First-principles data

HSE06 gives Sc3InS6 [I41/amd] a calculated SOC-corrected band gap of 1.82 eV.

r²SCAN+U gives Sr2Ti6O13 [C2/m] a net magnetic moment μ of 0.00 μ_B/atom.

r²SCAN gives lithium at an interstitial site (Liᵢ) in orthorhombic ScNbP [#62] an interstitial lithium binding energy of -2.79 eV, a voltage for inserting one lithium atom of -2.79 V, a partial atomic volume of a single added Li atom of 10.7 Å3 and a change in total magnetization of the cell upon insertion of one Li atom of 0.00 Bohr magnetons.

HSE06 predicts that Sr15CdSn16O48 [I-42m] has a volume per atom of 13.1 Å³/atom.

r²SCAN predicts that orthorhombic vanadium disilicide [#63] has a bulk modulus B of 161 GPa. Experiment gives VSi2 (P6222) a bulk modulus of 167.2 GPa (single crystal, Hill average of measured single-crystal elastic constants).

r²SCAN predicts that triclinic Ga₂₇As₂₆N [#1] has a volumetric mass density of 5.33 g cm⁻³, a signed distance to the hull of all other phases (positive above) of 28 meV per atom and an E_coh per atom of 3.32 eV atom⁻¹.

r²SCAN gives Ca7ZnZr12O32 [Cm] a bulk modulus B of 106 GPa.

r²SCAN gives trigonal Mo₂Ga₂C [#164] an E_f of 0.01 eV atom⁻¹.